With r2SCAN meta-GGA, we obtain for Au at the Ir position (next to 10 Ir and 2 Rh) in Ir$_{7}$Rh [Fm$\bar{3}$m, #225] (sublattice concentration 1/28) a cell length a of 7.693 angstrom, a mean dopant-site bond length (CN = 12) of 2.764 angstrom and a change in cell volume per atom of 0.625 %.
With GGA-PBEsol, we obtain for Co at the Os position in PuOsB$_{4}$ [Cmmm, #65] (sublattice concentration 1/4) (remark: not the ground state) a cell length a of 7.297 angstrom, a length of lattice vector b of 9.352 angstrom, a unit-cell edge length c of 3.454 angstrom, a mean dopant-site bond length (CN = 10) of 2.278 angstrom and a change in cell volume per atom of -1.807 %.
With r2SCAN meta-GGA, we obtain for Ta$_{3}$W$_{4}$Mo$_{2}$ [P$\bar{3}$m1, #164] a cell length a of 4.536 angstrom, a unit-cell edge length c of 8.289 angstrom, a ρ$_{calc}$ of 16.53 g/cm3, an average nearest-neighbor distance ⟨d$_{NN}$⟩ of 2.742 angstrom and a shortest interatomic contact of 2.727 angstrom.
With r2SCAN meta-GGA, we obtain for Ti$_{5}$Co [P6$_{3}$/mmc, #194] a cell length a of 5.502 angstrom, a unit-cell edge length c of 7.284 angstrom, a ρ$_{calc}$ of 5.188 g/cm3, an average nearest-neighbor distance ⟨d$_{NN}$⟩ of 2.490 angstrom and a shortest interatomic contact of 2.429 angstrom.
Calculations on Ag$_{3}$PSe$_{4}$ [Pmn2$_{1}$, #31] with r2SCAN meta-GGA yield a cell length a of 7.962 angstrom, a length of lattice vector b of 7.340 angstrom and a unit-cell edge length c of 6.674 angstrom.
With r2SCAN meta-GGA, we obtain for Mg3Y3CuZnGa [P3] (remark: doubtful: the cell may not be fully relaxed) a cell length a of 7.277 angstrom and a unit-cell edge length c of 4.349 angstrom.
With r2SCAN meta-GGA, we obtain for Ga at the Pb position in pyrite-type plumbic oxide (sublattice concentration 1/8) a cell length a of 5.307 angstrom, a mean dopant-site bond length (CN = 6) of 2.040 angstrom and a change in cell volume per atom of -3.280 %.
Calculations on C14 TaV$_{2}$ with r2SCAN meta-GGA yield a cell length a of 5.068 angstrom and a unit-cell edge length c of 8.043 angstrom.
With r2SCAN meta-GGA, we obtain for CrGa$_{4}$ [R$\bar{3}$m, #166] a cell length a of 7.919 angstrom and a unit-cell edge length c of 4.851 angstrom.
Calculations on Zn substituting for Nb in WC-type NbN [P-6m2] (5.56% Zn) with r2SCAN meta-GGA yield a cell length a of 2.957 angstrom, a unit-cell edge length c of 2.860 angstrom, a mean dopant-site bond length (CN = 6) of 2.306 angstrom and a change in cell volume per atom of -0.280 %.
Calculations on Sr$_{3}$B$_{2}$O$_{6}$ [R$\bar{3}$c, #167] with HSE06 hybrid DFT yield a cell length a of 9.025 angstrom and a unit-cell edge length c of 12.74 angstrom. In the lab, it shows a = 9.043, c = 12.566 Å (diffraction).
With r2SCAN meta-GGA, we obtain for Pd at the Pt position (14-fold site) in Pt$_{3}$Ni$_{4}$Ge$_{4}$ [P3m1, #156] (sublattice concentration 1/9) a cell length a of 3.953 angstrom, a unit-cell edge length c of 11.49 angstrom, a mean dopant-site bond length (CN = 14) of 2.733 angstrom and a change in cell volume per atom of -0.129 %.
With r2SCAN meta-GGA, we obtain for Zr at the Ta position (site 5 of 5) in Ta$_{5}$C$_{2}$N$_{3}$ [Cm, #8] (sublattice concentration 1/15) a cell length a of 7.732 angstrom, a length of lattice vector b of 2.993 angstrom, a unit-cell edge length c of 10.06 angstrom, a mean dopant-site bond length (CN = 6) of 2.306 angstrom and a change in cell volume per atom of 1.042 %.
Calculations on InAl$_{4}$As$_{3}$Sb$_{2}$ [Imm2, #44] with HSE06 hybrid DFT yield a cell length a of 4.214 angstrom, a length of lattice vector b of 4.215 angstrom, a unit-cell edge length c of 29.75 angstrom, a ρ$_{calc}$ of 4.343 g/cm3, an average nearest-neighbor distance ⟨d$_{NN}$⟩ of 2.553 angstrom and a shortest interatomic contact of 2.490 angstrom.
Calculations on Br at the O position in antiperovskite Ca$_{3}$SnO (sublattice concentration 1/8) with r2SCAN meta-GGA yield a cell length a of 4.895 angstrom, a mean dopant-site bond length (CN = 6) of 2.702 angstrom and a change in cell volume per atom of 4.857 %.
With r2SCAN+D3(BJ), we obtain for Se$_{36}$S$_{17}$I [C2, #5] a cell length a of 20.37 angstrom, a length of lattice vector b of 13.84 angstrom and a unit-cell edge length c of 12.26 angstrom.